Q: What does revPBE+D3(BJ) give for As8S9 (R-3m) (remark: doubtful: it includes the strain energy of another functional's geometry)?
A: The energy of formation is -0.2 eV per atom.

Task: estimate the PET-OMat-S (machine-learned potential) result for Al3Pd2La (P6/mmm).
Answer: energy of formation -0.8 eV per atom

Q: What does WC give for RbCdBr3 (Pm-3m) (remark: doubtful: it includes the strain energy of another functional's geometry)?
A: The energy of formation is -1.3 eV per atom.
Experimentally, RbCdBr3 (Pnma) has a formation enthalpy of -1.507 eV per atom (by solution calorimetry).

Q: What does r2SCAN give for Fe2MnO4 (Fd-3m) (remark: doubtful: it includes the strain energy of another functional's geometry)?
A: The energy of formation is -1.5 eV per atom.
When it is measured, the formation enthalpy is -293.5 kcal/mol (spinel, 298 K, galvanic cell EMF).

Q: What does PBEsol give for Ag3In4 (I4/mmm)?
A: The energy of formation is 0.0 eV per atom.

Q: What does PBEsol give for PbSi5C3Ge3 (P3m1)?
A: The energy of formation is 0.2 eV per atom.

Task: estimate the PBE result for Zr2CaSrO6 (Pmm2).
Answer: energy of formation -3.2 eV per atom

Q: What does PBE+U give for V2BaO6 (C222)?
A: The energy of formation is -2.7 eV per atom.
As measured, V2BaO6 (C222) has a formation enthalpy of -2280 kJ/mol (298 K, thermochemical tables).

Q: What does PBEsol give for YAg3B (Pm-3m)?
A: The energy of formation is 0.1 eV per atom.

Q: What does SevenNet-0 (machine-learned potential) give for Co9WTaTi (P4mm)?
A: The energy of formation is -0.2 eV per atom.

Q: What does PET-OMat-S (machine-learned potential) give for Al4CuNiIr2 (Cmmm)?
A: The energy of formation is -0.7 eV per atom.

Task: estimate the rev-vdW-DF2 result for Rb2Ge2Cl3I3 (Pmmm).
Answer: energy of formation -1.3 eV per atom

Q: What does PBE+U give for VRb2O3F (Pnma)?
A: The energy of formation is -2.5 eV per atom.

Task: estimate the PBEsol result for Al6CoRu3 (P3m1).
Answer: energy of formation -0.4 eV per atom

Q: What does r2SCAN give for In2Ga3AlSb6 (P3m1)?
A: The energy of formation is -0.2 eV per atom.

Task: estimate the PBEsol result for TaTiSr2O6 (P4/mmm) (remark: doubtful: it includes the strain energy of another functional's geometry).
Answer: energy of formation -3.3 eV per atom

Task: estimate the MACE-MPA-0 (machine-learned potential) result for Al4AsPS3 (P-6m2).
Answer: energy of formation -0.4 eV per atom

Task: estimate the PBEsol result for Ti2PtAg (P4/mmm).
Answer: energy of formation -0.4 eV per atom

Task: estimate the PBE+D3(BJ) result for LiH2N (P4_2/ncm).
Answer: energy of formation -0.6 eV per atom
In experiments on LiH2N (I-4), the formation enthalpy is -43.5 kcal/mol (298 K).

Q: What does PBE give for cubic TiPbO3 (Pm-3m) (starting from the Pm-3m structure)?
A: The energy of formation is -2.3 eV per atom.
In experiments on TiPbO3 (tetragonal, P4mm), the formation enthalpy is -1145.2 kJ/mol (298 K).

Q: What does rev-vdW-DF2 give for Ge2InScTe5 (P3m1)?
A: The energy of formation is -0.4 eV per atom.

Task: estimate the revPBE result for CuPt-ordered AlInP2 (R3m) (remark: doubtful: it includes the strain energy of another functional's geometry).
Answer: energy of formation -0.4 eV per atom

Q: What does PBEsol give for VBiSe4 (P2_1/m) (initialized in the P21/m phase)?
A: The energy of formation is -0.3 eV per atom.

Q: What does PET-OMat-S (machine-learned potential) give for MoTiN2 (P-6)?
A: The energy of formation is -0.9 eV per atom.